DFT results

formula	space group	case	functional	remark	result	observed
AlScBeSe4	I-4	-	BEEF-vdW	-	heat of formation -1.0 eV/atom	-
W2Ta2CN3	Pm	-	rMS-RPBEl	-	electronic DOS in a window of about ±0.2 eV centered on the Fermi energy 0.247 states/eV per atom	-
Ba2ZrPbO6	Fm-3m	-	DFT-r2SCAN	doubtful: the cell and its end members may not have kept one structure	ΔE_mix vs. Pm-3m BaZrO3 and Pm-3m BaPbO3 -16.77 meV per atom	-
RhRu2YB2	Cmmm	-	PET-OMat-S (machine-learned potential)	-	lowest ω_opt(Γ) (< 0 if imaginary) 77.71 cm-1	-
TiCu4S4	I-42m	-	DFT-HSE06	-	computed electronic band gap 2.4 eV	-
Ru2WTa2	I4mm	-	DFT-r2SCAN	-	density ρ 15.65 g/cm³; ⟨dNN⟩ 2.712 Å; a-axis lattice constant 3.183 Å; lattice constant c 15.67 Å; ⟨d⟩ from the Ru site to its 8 NNs 2.748 Å	-
Pb7SnS8	Fm-3m	-	DFT (LDA)	-	lowest ω_opt(Γ) (< 0 if imaginary) 19.33 cm-1	-
Ge2SnS4	C2/m	-	PET-OMAD-S (machine-learned potential)	-	heat of formation -0.3 eV/atom	-
Al3In3N2As4	P3m1	-	MACE-MPA-0 (machine-learned potential)	without LO-TO splitting	highest-frequency Γ mode without LO–TO splitting 675 cm-1	-
CdI2-type HfSe2	-	-	M08-SO	-	computed min. direct gap 4.523 eV	smallest direct gap = 2.02 eV (1T, reflectivity)
CdZn3Ba2O6	C2	-	DFT-r2SCAN	-	heat of formation -1.9 eV/atom	-
YKS2	P-3m1	-	vdW-DF2	-	average volume per atom 28 Å³/atom	YKS2 (R-3m): volume = 25.54 Å³/atom (293 K, diffraction)
Ca2PI	P-3m1	-	PET-OMat-S (machine-learned potential)	-	Voigt–Reuss–Hill shear modulus 11.85 GPa; Young's modulus (Voigt–Reuss–Hill average) 31.47 GPa; C11 65.29 GPa; C12 19.73 GPa; C13 8.17 GPa; C33 71.98 GPa	-
Fe2O5	C2/m	-	DFT-HSE06	not the ground state	net spin moment 1.0 μB/atom	-
Ba4RhAsBrCl	P2/m	-	DFT-r2SCAN	-	average volume per atom 36 Å³/atom	-
HgYO6I	P312	-	r²SCAN+D3(BJ)	-	average volume per atom 14 Å³/atom	-
Ta4CO	C2/m	-	DFT-PBEsol	-	Debye temperature from elastic constants 343.9 K	-
CoMoF6	R-3	-	DFT-r2SCAN	not the ground state	electronic DOS in a window of about ±0.2 eV centered on the Fermi energy 0.744 states/eV per atom; spin polarization P close to the Fermi level -80.42 %; maximum local spin moment 2.721 Bohr magnetons	-
HgSnS2	R-3m	-	DFT-r2SCAN	-	heat of formation -0.4 eV/atom	-
ScGeSbTe4	R3m	+1.5% biaxial strain in the (0001) plane	TM	-	electronic DOS in a window of about ±0.2 eV centered on the Fermi energy 0.099 states/eV per atom	-
AlScN2	R-3m	(0001) biaxial strain, ε = +3%	DFT-r2SCAN	-	a-axis lattice constant 3.123 Å; lattice constant c 29.41 Å; density ρ 4.009 g/cm³; ⟨dNN⟩ 2.165 Å; d_min(Al–first shell) 2.121 Å; maximum first-shell bond length around aluminum 2.140 Å	-
Cu2CoSrO4	P4/mmm	-	DFT-PBEsol	-	average volume per atom 13 Å³/atom	-
ZnCd2CaTe4	R3m	-	DFT-r2SCAN	-	lowest ω_opt(Γ) (< 0 if imaginary) 13.36 cm-1; ε∞ (isotropic average) 6.556; directionally averaged long-wavelength refractive index 2.561	-
MgCu2ZnGa2	P-3m1	-	PET-MAD-S 1.6 (machine-learned potential)	-	incompressibility 77 GPa	-
A-type Y2O3	P-3m1	-	DFT-HSE06	-	average volume per atom 13 Å³/atom	Y2O3 (Ia-3): volume = 15.07 Å³/atom (298 K, diffraction)
Sn2GeSe6	R-3	-	HSE06+D3(BJ)	-	average volume per atom 24 Å³/atom	-
Mo2HfSiC4	P3m1	-	DFT-PBEsol	-	lowest ω_opt(Γ) (< 0 if imaginary) 77.77 cm-1; ρab (phonon-limited, 300 K) 139.8 μΩ-cm; 300 K lattice-scattering resistivity along c 358.2 μΩ-cm; electron-phonon mass enhancement parameter λ 0.884; mean free path le of conduction electrons at 300 K 2.664 nm	-
MgBa2S2I2	I4/mmm	-	DFT-PBEsol	-	Debye temperature from elastic constants 216.5 K	-
Heusler FeCo2In	Fm-3m	-	PET-OMat-S (machine-learned potential)	without LO-TO splitting	highest-frequency Γ mode without LO–TO splitting 231 cm-1	-
Al4NiSi	P4/mmm	-	r²SCAN+rVV10	-	electronic DOS in a window of about ±0.2 eV centered on the Fermi energy 0.279 states/eV per atom	-
Ta2Si3C4Ge	I-4m2	(110) biaxial strain, ε = -3%	MS2	-	electronic DOS in a window of about ±0.2 eV centered on the Fermi energy 0.531 states/eV per atom	-
M-NbYO4	-	-	PET-OMAD-S (machine-learned potential)	-	Voigt–Reuss–Hill shear modulus 64.76 GPa; Young's modulus (Voigt–Reuss–Hill average) 169.8 GPa; highest zone-center phonon frequency of the computed cell 787.3 cm-1; VRH Poisson's ratio 0.311; polycrystalline longitudinal sound velocity 6.481 km/s; transverse acoustic velocity vT in polycrystalline form 3.392 km/s	-